Formula	Space group	Case	Method	Remark	Result	experimental value
BaIn2O4	P2_1/m, monoclinic	-	SevenNet-0 (machine-learned potential)	-	V/N 16 Å^3/atom	BaIn2O4 (P21/c): volume = 14.68 Å³/atom (diffraction)
FrLi3S2	P-3m1, trigonal	-	r²SCAN	-	optical absorption threshold at 10 per micron 3.843 eV; R(589 nm) 8.919 %; refractive index at 589 nm 1.852; 589 nm extinction coefficient 0.000; refractive index at 193 nm 1.540; 193 nm extinction coefficient 0.389	-
Ag2GeSbS4	Pmn2_1, orthorhombic	N_{S} defect (site 2 of 3), 1 of 16 replaced	r²SCAN	doubtful: the cells may differ in a second way, such as a distortion that only some of them made, so their differences needn't come from the stated change	DOS within ~0.4 eV of E_F 0.126 states/eV per atom	-
Mg2Pd3As2	C2/m	neutral As vacancy, 28-atom cell	r²SCAN	-	DOS within ~0.4 eV of E_F 0.368 states/eV per atom	-
IrGe4	P3_121, trigonal	Ca_{Ir} defect, 1 of 6 replaced	GGA-PBEsol	-	DOS within ~0.4 eV of E_F 0.322 states/eV per atom	-
YSc2GaN	P4/mmm	neutral Y-on-Sc antisite, 30-atom cell, from the pure elements	HSE06	doubtful: it includes the strain energy of another functional's geometry	energy of formation 0.4 eV	-
germanium ditelluride	P-3m1, trigonal	-	LDA	-	DOS within ~0.4 eV of E_F 0.559 states/eV per atom	-
Ta4Mo	-	film with its surfaces parallel to the (100) planes, t_film ≈ 11 Å, surface ∥ parent {210}_cubic	vdW-DF2	-	DOS within ~0.2 eV of E_F 1.050 states/eV per atom	-
CaSn2S3	I4/mmm, tetragonal	(110) facet, 5.7-Å-thick slab	optPBE-vdW	-	ionization energy 4.5 eV	-
CaPb2O2Cl2	-	Sb_{Pb} defect in a sheet, 1 of 10 replaced	HSEsol	doubtful	conduction band minimum below the vacuum level 3.1 eV	-
La2Co3PtAs4	P-4m2, tetragonal	neutral V_{As} defect (site 3 of 3), pure-element reservoirs, 30-atom supercell	GGA-PBEsol	-	energy of formation 4.0 eV	-
Ba2AuN	R3m	-	SevenNet-l3i5 (machine-learned potential)	-	minimum optical phonon frequency ω_min at the Γ point (imaginary modes negative) 53.10 cm^-1	-
Ca2Pd2In3	C2/m	-	GGA-PBEsol	-	E_form -0.6 eV per atom	-
Co2NiAg	P4/mmm, tetragonal	-	PBEsol+DMFT	-	largest local d moment surviving at long times in the paramagnet 1.576 μ_B; largest unscreened (instantaneous) d-shell local moment 1.843 μ_B	-
Sc2AlN	P6_3/mmc, hexagonal	C_{N} defect, 12.5% C doping	MS-PBEl	-	DOS within ~0.4 eV of E_F 0.485 states/eV per atom	-
Sr2CaPbSe4	P2/m, monoclinic	-	HSE06	-	direction-averaged hole mass m_h (harmonic mean) 0.643 m_e	-